{"compound": "Mn5Pd6Sn", "space_group": "P2/m", "method": "r2SCAN meta-GGA", "theoretical band gap [eV]": 0.00}
{"compound": "orthorhombic CrMn2AlB4", "space_group": "Pmmm", "method": "r2SCAN meta-GGA", "theoretical band gap [eV]": 0.00}
{"compound": "monoclinic ZnPH", "space_group": "Cc", "method": "r2SCAN meta-GGA", "theoretical band gap [eV]": 1.33}
{"compound": "trigonal CsTlNpF6", "space_group": "P312", "method": "r2SCAN+U", "theoretical band gap [eV]": 2.91}
{"compound": "orthorhombic Mo3Rh3Pt2", "space_group": "Pmmm", "method": "r2SCAN meta-GGA", "theoretical band gap [eV]": 0.00}
{"compound": "rhombohedral Rb4CePm3S8", "space_group": "R-3m", "method": "HSE06 hybrid DFT", "remark": "4f levels left out", "theoretical band gap [eV]": 2.85}
{"compound": "trigonal Cs3PbZn2F9", "space_group": "P-3m1", "method": "HSE06 hybrid DFT", "theoretical band gap [eV]": 5.63}
{"compound": "hexagonal Hf4SnSiC2", "space_group": "P-6m2", "method": "HSE06 hybrid DFT", "theoretical band gap [eV]": 0.00}
{"compound": "Rb2HgSiTe4", "space_group": "I-42m", "method": "HSE06 hybrid DFT", "theoretical band gap [eV]": 1.55}
{"compound": "tetragonal Cs2UOCl5", "space_group": "I4mm", "method": "HSE06 hybrid DFT", "theoretical band gap [eV]": 3.71}
{"compound": "orthorhombic Ba(BF4)F", "space_group": "Amm2", "method": "HSE06 hybrid DFT", "theoretical band gap [eV]": 9.33}
{"compound": "monoclinic TlCoZrS3", "space_group": "P21/m", "method": "r2SCAN meta-GGA", "theoretical band gap [eV]": 0.62}
{"compound": "tetragonal Tl4PbTe3", "space_group": "I4/mcm", "experiment": "band gap 0.19 eV (tetragonal, single crystal, ellipsometry / UV-vis diffuse reflectance)", "method": "HSE06 hybrid DFT", "theoretical band gap [eV]": 0.37}
{"compound": "Heusler compound Ru2CrSi", "method": "HSE06 hybrid DFT", "theoretical band gap [eV]": 0.57}
{"compound": "RbK3Pd2As2", "space_group": "Pm", "method": "HSE06 hybrid DFT", "theoretical band gap [eV]": 0.00}
{"compound": "tetragonal Y2NiCu3Al4", "space_group": "P-4m2", "method": "r2SCAN meta-GGA", "theoretical band gap [eV]": 0.00}